Simulation summary

[DFT-HSE06] Na2UO4 (Pbam): cell volume per atom = 14 Å³/atom; vs expt.: Na2UO4 (Pccn): volume 14.49 Å³/atom (diffraction)
[DFT-r2SCAN] AuNb5 (Cmmm, #65): cell volume per atom = 18 Å³/atom
[DFT-HSE06] Sn2HgCdAg4S4Se4 (P1, #1): cell volume per atom = 26 Å³/atom
[DFT-HSE06] ZnCdSSe (Pmn21, #31): cell volume per atom = 24 Å³/atom
[DFT-r2SCAN] NbGaSr2O6 (I4/m, #87): cell volume per atom = 12 Å³/atom
[DFT-HSE06] NbTi2Ge (P21/m, #11): cell volume per atom = 16 Å³/atom
[DFT-r2SCAN] Ti5Mo (P-1): cell volume per atom = 17 Å³/atom
[MACE-MPA-0 (machine-learned potential)] NiFe4 (R-3m, #166): cell volume per atom = 12 Å³/atom
[TPSS] potassium hexafluorostannate(IV) (P-3m1, #164): cell volume per atom = 17 Å³/atom
[r2SCAN+SOC] ZrHfSc6Mg4 (I4/mmm, #139): cell volume per atom = 24 Å³/atom
[DFT-PBEsol] manganese aluminum oxide spinel (Fd-3m, #227) (remark: not the ground state): cell volume per atom = 10 Å³/atom
[PET-OMat-S (machine-learned potential)] TiZr3N4 (I4/mmm, #139): cell volume per atom = 12 Å³/atom